DFT results

Q: What does r2SCAN meta-GGA give for TiInLiO4 (#74)?
A: The mass density is 4.68 g/cm3, the energy above the convex hull of competing phases is 95 meV/atom and the cohesion energy is 5.36 eV per atom.

Q: What does r2SCAN meta-GGA give for Fe3V2Ta2 (#191)?
A: The atomic volume is 13.5 A^3/atom.

In experiments on Rb (Im-3m), the volume is 88.14 Å³/atom (77 K, diffraction).
Task: estimate the r2SCAN meta-GGA result for body-centered cubic Rb.
Answer: atomic volume 94.9 A^3/atom

Task: estimate the r²SCAN+rVV10 result for Al2Rh4MnTi (#123).
Answer: mass density 8.63 g/cm3, cohesion energy 5.89 eV per atom and total DOS at the Fermi energy 0.232 per eV per atom

Task: estimate the r²SCAN+U result for K2CoMnF6 (Fm-3m).
Answer: mass density 3.62 g/cm3 and energy above the convex hull of competing phases -1 meV/atom

Q: What does HSE06 hybrid DFT give for AuLaO3 (#15)?
A: The formation enthalpy is -1.87 eV per atom.

Q: What does r²SCAN+rVV10 give for Mn3TlO6 (#12)?
A: The atomic volume is 12.4 A^3/atom.

Q: What does r2SCAN meta-GGA give for LaB3O6 (#4)?
A: The formation enthalpy is -2.98 eV per atom.

Task: estimate the r²SCAN+U result for V3FeO9 (#62).
Answer: atomic volume 19.8 A^3/atom

Experiment gives PdPbF4 (I4/mcm) a density of 6.92 g/cm³ (KBrF4 type, X-ray).
Q: What does r²SCAN+rVV10 give for PdPbF4 (#140)?
A: The mass density is 7.02 g/cm3, the energy above the convex hull of competing phases is 3 meV/atom and the cohesion energy is 3.86 eV per atom.

Task: estimate the HSE06 hybrid DFT result for CoNiAc2O6 (#148).
Answer: atomic volume 11.8 A^3/atom

Experimentally, SnI2 (layered 2H-PbI2 type (1T) monolayer, P-3m1) has a band gap of 2.94 eV (monolayer, film, scanning tunnelling spectroscopy).
Q: What does HSE06 hybrid DFT give for SnI2 (P-3m1)?
A: The calculated smallest direct band-gap energy E_g,dir is 2.33 eV.